First-principles data

Q: What does DFT (PBEsol) give for HfTi3C2N2 (R-3m)?
A: The a-axis length is 3.069 angstrom, the cell length c is 29.98 angstrom, the D_calc is 7.624 g cm⁻³ and the mean nearest-neighbor separation is 2.145 angstrom.

Q: What does r2SCAN meta-GGA give for copper germanium sulphide (Imm2) (+4.5% biaxial strain in the (100) plane)?
A: The a-axis length is 3.616 angstrom, the lattice parameter b is 11.60 angstrom, the cell length c is 5.515 angstrom, the D_calc is 4.248 g cm⁻³, the mean nearest-neighbor separation is 2.291 angstrom and the d_min(Ge–first shell) is 2.247 angstrom.
Experiment gives unstrained Cu2GeS3 (β, cubic, F-43m) a density of 4.45 g/cm³ (experimental).

Task: estimate the r2SCAN meta-GGA result for Mg2Ge3ZnS6 (P2/m) (at 3 GPa).
Answer: a-axis length 6.373 angstrom, lattice parameter b 3.684 angstrom, cell length c 9.023 angstrom, D_calc 4.109 g cm⁻³, mean nearest-neighbor separation 2.591 angstrom and d_min(S–first shell) 2.581 angstrom

Q: What does DFT (PBEsol) give for ZnWSe4 (P2/c)?
A: The a-axis length is 5.635 angstrom, the lattice parameter b is 7.538 angstrom, the cell length c is 6.172 angstrom, the D_calc is 7.159 g cm⁻³ and the mean nearest-neighbor separation is 2.434 angstrom.

Task: estimate the r2SCAN meta-GGA result for Zr3MnAl3Si2 (P-62m).
Answer: a-axis length 6.584 angstrom, cell length c 3.988 angstrom, D_calc 5.166 g cm⁻³ and mean nearest-neighbor separation 2.577 angstrom

Task: estimate the r2SCAN+rVV10 result for Ge2BiSc3Te8 (Pm) (+1.5% uniaxial strain along [010]).
Answer: a-axis length 7.185 angstrom, lattice parameter b 4.197 angstrom, D_calc 5.852 g cm⁻³, mean nearest-neighbor separation 2.879 angstrom, d_min(Te–first shell) 2.790 angstrom and d_max from Te to its first coordination shell 3.366 angstrom

Task: estimate the HSE06+D3 result for ScSbSe3 (P2_1/m) (-0.8% biaxial strain in the (001) plane).
Answer: a-axis length 6.933 angstrom, lattice parameter b 3.849 angstrom, cell length c 9.861 angstrom, D_calc 5.095 g cm⁻³, mean nearest-neighbor separation 2.665 angstrom and d_min(Sc–first shell) 2.699 angstrom

Task: estimate the r2SCAN meta-GGA result for quaternary Heusler CrFeCoGe.
Answer: a-axis length 5.674 angstrom, D_calc 8.706 g cm⁻³ and mean nearest-neighbor separation 2.457 angstrom
Experiment gives CrFeCoGe (F-43m) a = 5.77 Å (295 K, X-ray diffraction).

Q: What does r2SCAN meta-GGA give for Fe4Co2PtNi3 (Amm2) (at 12 GPa)?
A: The a-axis length is 3.486 angstrom, the lattice parameter b is 3.588 angstrom, the cell length c is 17.69 angstrom, the D_calc is 10.69 g cm⁻³, the mean nearest-neighbor separation is 2.457 angstrom and the d_min(Ni–first shell) is 2.424 angstrom.

Task: estimate the r2SCAN+D3(BJ) result for NbW3S4Se4 (P-6m2).
Answer: a-axis length 3.267 angstrom, cell length c 25.29 angstrom, D_calc 7.732 g cm⁻³, mean nearest-neighbor separation 2.474 angstrom, d_min(Nb–first shell) 2.558 angstrom and d_max from Nb to its first coordination shell 2.558 angstrom

Q: What does r2SCAN meta-GGA give for TiNbMoCu (Pmmm) (+1.5% biaxial strain in the (001) plane)?
A: The a-axis length is 3.282 angstrom, the lattice parameter b is 6.056 angstrom, the cell length c is 12.68 angstrom, the D_calc is 7.913 g cm⁻³, the mean nearest-neighbor separation is 2.723 angstrom and the d_min(Ti–first shell) is 2.693 angstrom.

Q: What does r2SCAN+D3(BJ) give for InGeS3 (C2/m)?
A: The a-axis length is 12.29 angstrom, the lattice parameter b is 3.628 angstrom, the cell length c is 10.12 angstrom, the D_calc is 4.175 g cm⁻³, the mean nearest-neighbor separation is 2.311 angstrom and the lattice parameter β (conventional cell) is 90.56 °.

Task: estimate the DFT (PBEsol) result for Ce2CuRuSi2 (P-4m2) (-0.75% biaxial strain in the (001) plane).
Answer: a-axis length 4.026 angstrom, cell length c 6.786 angstrom, D_calc 7.563 g cm⁻³, mean nearest-neighbor separation 2.622 angstrom, d_min(Si–first shell) 2.431 angstrom and d_max from Si to its first coordination shell 2.431 angstrom

Q: What does r2SCAN meta-GGA give for TaMoSi2C4 (P3m1) (P3m1 order with 40% unlike pairs)?
A: The a-axis length is 3.163 angstrom, the cell length c is 11.07 angstrom, the D_calc is 6.597 g cm⁻³ and the mean nearest-neighbor separation is 1.947 angstrom.

Task: estimate the r2SCAN meta-GGA result for CaAg2 (Imma) (+1% biaxial strain in the (001) plane).
Answer: a-axis length 4.729 angstrom, lattice parameter b 7.366 angstrom, cell length c 8.034 angstrom, D_calc 6.072 g cm⁻³, mean nearest-neighbor separation 2.903 angstrom and d_min(Ca–first shell) 3.231 angstrom
Measurements on CaAg2 (Imma) find a = 4.68, b = 7.26, c = 8.14 Å (diffraction, on the paper's own axes).

Task: estimate the r2SCAN meta-GGA result for Mg3Y2Co2 (C2/m).
Answer: a-axis length 10.08 angstrom, lattice parameter b 4.174 angstrom, cell length c 6.921 angstrom, D_calc 4.258 g cm⁻³, mean nearest-neighbor separation 2.617 angstrom and lattice parameter β (conventional cell) 99.15 °